CdSnF6 (R-3): theory against experiment

Lattice constant a
- measured: 5.37 Å (diffraction)
- calculated, GGA-PBE: 5.579 Å
- calculated, GGA-PBEsol: 5.358 Å

Lattice constant c
- measured: 14.47 Å (diffraction)
- calculated, GGA-PBEsol: 14.75 Å
- calculated, GGA-PBE: 14.85 Å

Volume
- measured: 15.06 Å³/atom (diffraction)
- calculated, SevenNet-l3i5 (machine-learned potential): 16.59 Å³/atom
- calculated, GGA-PBEsol: 15.19 Å³/atom
- calculated, CHGNet 0.3.0 (machine-learned potential): 16.04 Å³/atom
- calculated, PET-MAD-S 1.6 (machine-learned potential): 14.92 Å³/atom
- calculated, MS-B86bl: 17.62 Å³/atom
- calculated, DFT-LDA: 13.43 Å³/atom
- calculated, GGA-PBE: 16.68 Å³/atom
- calculated, revPBE: 16.5 Å³/atom
- calculated, PET-OMat-S (machine-learned potential): 16.73 Å³/atom
- calculated, PET-OMAD-S (machine-learned potential): 15.62 Å³/atom
- calculated, r²SCAN+rVV10: 14.16 Å³/atom
- calculated, r²SCAN: 14.99 Å³/atom
- calculated, r²SCAN0: 15.5 Å³/atom
- calculated, HSE: 16.98 Å³/atom